We ran r2SCAN+U linear response, Monte Carlo on lanthanum orthoferrite (FeLaO3) (transition: Néel) and found that its Néel temperature by linear response is 569 K. In experiments on it, the Néel temperature is 750 K (perovskite, G-type).

When cubic K3S4Ta (#215) is calculated with r2SCAN+rVV10, the volume is 57.6 Å³/atom. When K3S4Ta (Pnma) is measured, the volume is 29.71 Å³/atom (293 K, diffraction).

When orthorhombic S3Sr2Y (#71) is calculated with r2SCAN+rVV10, the density is 4.06 g/cm³, the energy above competing phases is 49 meV/atom, the cohesive energy is 5.29 eV/atom and the states at Fermi level is 0.29 per eV per atom.

When orthorhombic ClSY (#59) is calculated with r2SCAN+rVV10, the density is 3.27 g/cm³, the energy above competing phases is 12 meV/atom and the cohesive energy is 5.44 eV/atom.

We ran r2SCAN on tetragonal BiMnRbTe (#139) and found that its net moment is 0.00 μB/atom.

We ran r2SCAN on Ba3HfRe2O9 (P-3m1) and found that its density is 8.99 g/cm³ and its cohesive energy is 6.31 eV/atom.

We ran r2SCAN+U on NiSnO3 (R-3) and found that its volume is 11.2 Å³/atom.

When TmPd2Si2 (I4/mmm) is calculated with PBE (remark: 4f moments left out), the net moment is 0.00 μB/atom.

We ran r2SCAN on hexagonal CrH (#194) and found that its density is 5.66 g/cm³, its cohesive energy is 2.87 eV/atom and its states at Fermi level is 0.33 per eV per atom.

We ran PBE on La2TaN3S (P4/nmm) and found that its net moment is 0.00 μB/atom.

When PbFCl-type BaBrF is calculated with r2SCAN+U, at the ground state's structure, the estimated depth of Eu²⁺'s 5d level below the conduction band is 0.17 eV.

When hexagonal Na3Sb3U2 (#193) is calculated with PBE, the largest atomic moment is 2.62 μB, the magnetisation is 0.29 T, the size of the spin polarisation at Fermi level is 85 % and the lead of parallel spins over the best other order is 16 meV per magnetic atom.

We ran HSE06 on tetragonal BaBe2P2 (#139) and found that its calculated least direct gap is 0.90 eV, its density is 4.04 g/cm³ and its energy above competing phases is -200 meV/atom.

When cubic As4In3Mn (#215) is calculated with PBE, the energy of formation is -0.11 eV/atom.

When orthorhombic Cl5Cs2Gd (#63) is calculated with r2SCAN+rVV10 (remark: the crystal is unstable), the energy of hydrolysis to HCl is -0.34 eV per H₂O.

When tetragonal NV8 (#136) is calculated with r2SCAN, the energy of formation is -0.39 eV/atom.

We ran r2SCAN+rVV10 on trigonal BaO6Sb2 (#162) and found that its density is 5.63 g/cm³, its energy above competing phases is -132 meV/atom and its cohesive energy is 4.90 eV/atom.

When monoclinic NaO6P2Rb (#5) is calculated with r2SCAN, the calculated band gap is 6.01 eV.

When monoclinic Cl4MnSr (#14) is calculated with r2SCAN+U, the volume is 27.3 Å³/atom.

We ran HSE06 on orthorhombic CdCsTbTe3 (#63) (remark: 4f levels left out) and found that its calculated least direct gap is 2.28 eV.

We ran r2SCAN+U on orthorhombic CeCrO6Os (#33) and found that its density is 7.60 g/cm³.

We ran r2SCAN on tetragonal CrNa3O4 (#121) and found that its energy of formation is -1.97 eV/atom.

We ran r2SCAN on monoclinic K2O7S2 (#15) and found that its density is 2.58 g/cm³, its energy above competing phases is -61 meV/atom and its cohesive energy is 4.31 eV/atom. When K2O7S2 (C2/c) is measured, the density is 2.512 g/cm³ (298 K).

When triclinic Hf2LuO8Ta (#1) is calculated with GW (G₀W₀@r2SCAN), the calculated band gap is 6.20 eV.

We ran r2SCAN+rVV10 on trigonal Au3Bi2CaCs (#164) and found that its net moment is 0.00 μB/atom.

We ran PBE on AlCrO2(OH)2 (Pc) and found that its volume is 8.4 Å³/atom.

When rhombohedral C3Ca (#166) is calculated with r2SCAN+rVV10, the volume is 15.2 Å³/atom.

When CaF2 (P42/mnm) (no spin) is calculated with r2SCAN, the energy of formation is -4.16 eV/atom. Experimentally, CaF2 (Fm-3m) has a formation enthalpy of -1219.6 kJ/mol.

When orthorhombic AcO3Sc (#62) is calculated with r2SCAN, the density is 7.64 g/cm³, the energy above competing phases is -95 meV/atom and the cohesive energy is 7.04 eV/atom.

We ran PBEsol on Mo6S8Sn Chevrel phase and found that its energy of formation is -0.74 eV/atom.

When orthorhombic FeGeN2 (#33) is calculated with r2SCAN, the net moment is 0.00 μB/atom.

When fluorite-type H2Sc is calculated with derived from r2SCAN and from the RPA on formation and cohesion (on PBE's orbitals), the correction by the RPA to the formation energy is 0.07 eV per atom.